Calculated properties

## Y2CF2 (P-3m1)
DFT-PBE results
calculated minimum direct band gap: 1.30 eV

## InMgYCl6 (P312)
r2SCANh results
calculated minimum direct band gap: 4.49 eV
crystallographic density Dx: 2.68 g cm⁻³
E_hull (compound itself excluded from the hull): 72 meV atom⁻¹

## KN3 (potassium azide) (C2/m)
DFT-HSE06 results
calculated minimum direct band gap: 5.30 eV

## K5RbO2Cl2 (Amm2)
DFT-HSE06 results
calculated minimum direct band gap: 2.32 eV

## TiCdLu2O6 (R3)
DFT-HSE06 results
calculated minimum direct band gap: 4.96 eV

## Y2LuO4Br (R-3m)
DFT-HSE06 results
calculated minimum direct band gap: 4.67 eV
crystallographic density Dx: 6.34 g cm⁻³
E_hull (compound itself excluded from the hull): 118 meV atom⁻¹

## Ca2C3 (I4/mmm)
DFT-HSE06 results
calculated minimum direct band gap: 1.53 eV

## P3N5 (triphosphorus pentanitride) (Pbam)
DFT-r2SCAN results
calculated minimum direct band gap: 2.43 eV

## Li3Nb2S4Cl (R-3m)
DFT-HSE06 results
calculated minimum direct band gap: 1.85 eV

## GdLaF6 (P-6m2)
DFT-HSE06 results
calculated minimum direct band gap: 8.89 eV
crystallographic density Dx: 6.53 g cm⁻³

## Sr2HgF6 (Immm)
DFT-HSE06 results
calculated minimum direct band gap: 5.05 eV

## Sn3Pt2PdTi3 (P3m1)
DFT-HSE06 results
calculated minimum direct band gap: 1.67 eV

## CsCdI3 (cesium cadmium triiodide) (Cmmm)
DFT-HSE06 results
calculated minimum direct band gap: 3.97 eV
crystallographic density Dx: 3.90 g cm⁻³
E_hull (compound itself excluded from the hull): 39 meV atom⁻¹

## WSb2O6 (Fmm2)
DFT-HSE06 results
calculated minimum direct band gap: 3.34 eV
expt.: WSb2O6 (P-1): band gap 2.38 eV (nanostructure, UV-vis absorption edge of a suspension)

## VOF (vanadium(III) oxyfluoride) (P42/m)
r2SCAN+U results
calculated minimum direct band gap: 1.02 eV

## GdTeBr (Pmmn)
r2SCAN+D3 results
calculated minimum direct band gap: 1.85 eV

## FeCa2O4 (Pnma)
r2SCAN+U results
calculated minimum direct band gap: 0.24 eV

## Cu2ThP2 (P-3m1)
DFT-HSE06 results
calculated minimum direct band gap: 0.98 eV

## Na3Ni11Co3O28 (P1)
r2SCAN+rVV10 results
calculated minimum direct band gap: 0.18 eV

## Co2Cs3O5Br (P3m1)
r2SCAN+U results
calculated minimum direct band gap: 1.64 eV

## Th2BiON (Cmme)
r2SCAN+rVV10 results
calculated minimum direct band gap: 0.70 eV

## LaSBr (lanthanum sulfide bromide) (P21/c)
DFT-r2SCAN results
calculated minimum direct band gap: 3.14 eV

## Pd3Na2Se4 (Fmmm)
DFT-HSE06 results
calculated minimum direct band gap: 1.21 eV

## Cs2Hg3Te4 (P42/mbc)
DFT-HSE06 results
calculated minimum direct band gap: 1.99 eV

## NbI3 (niobium triiodide) (P63/mcm)
DFT-r2SCAN results
calculated minimum direct band gap: 0.33 eV

## CuBa2F6 (Cmce)
DFT-PBE results
calculated minimum direct band gap: 1.25 eV

## WSeS (tungsten sulfoselenide) (R3m)
DFT-HSE06 results
calculated minimum direct band gap: 2.22 eV
expt.: WSeS (alloy, P63/mmc): optical gap 1.77 eV (1 layer, micro-photoluminescence peak)

## NbLi2F6 (P-31m)
DFT-PBE results
calculated minimum direct band gap: 0.35 eV

## Co2O2(SO4)·3H2O (P-1)
r2SCAN+rVV10 results
calculated minimum direct band gap: 1.93 eV

## AuTlS2 (Cmcm)
DFT-HSE06 results
calculated minimum direct band gap: 1.39 eV

## Mg2HgF6 (C2/m)
DFT-HSE06 results
calculated minimum direct band gap: 4.68 eV
crystallographic density Dx: 4.99 g cm⁻³
E_hull (compound itself excluded from the hull): 18 meV atom⁻¹

## Ti2GeO6 (C2/m)
DFT-HSE06 results
calculated minimum direct band gap: 3.91 eV
crystallographic density Dx: 4.65 g cm⁻³
E_hull (compound itself excluded from the hull): 49 meV atom⁻¹